First-principles data

crystal; space group; case; theory; result; measured
hexagonal Ba₂CuSe₃; P6̄, hexagonal; -; LDA; "density of states N(E) averaged over approximately E_F ± 0.2 eV 0.992 states/eV per atom; maximum local spin moment 0.000 μB"; -
orthorhombic platinum monogermanide; -; -; GGA-PBE; cell volume per atom 16.9 Å3/atom; volume = 16.14 Å³/atom (diffraction)
orthorhombic Fe₅Co₃; Cmmm, orthorhombic; -1.5% biaxial strain in the (001) plane; GGA-PBE; "density of states N(E) averaged over approximately E_F ± 0.2 eV 0.755 states/eV per atom; spin polarisation of the electronic states near the Fermi level -43.30 %; maximum local spin moment 2.577 μB; E_strained − E_unstrained 6.358 meV/atom; direction-averaged in-plane stress σ_ip (positive for tension) -5.811 GPa"; -
rhombohedral CaSnO₃ (calcium stannate); R3̄, rhombohedral; -0.5% uniaxial strain along [0001]; RPBE; calculated E_g (direct) 3.569 eV; -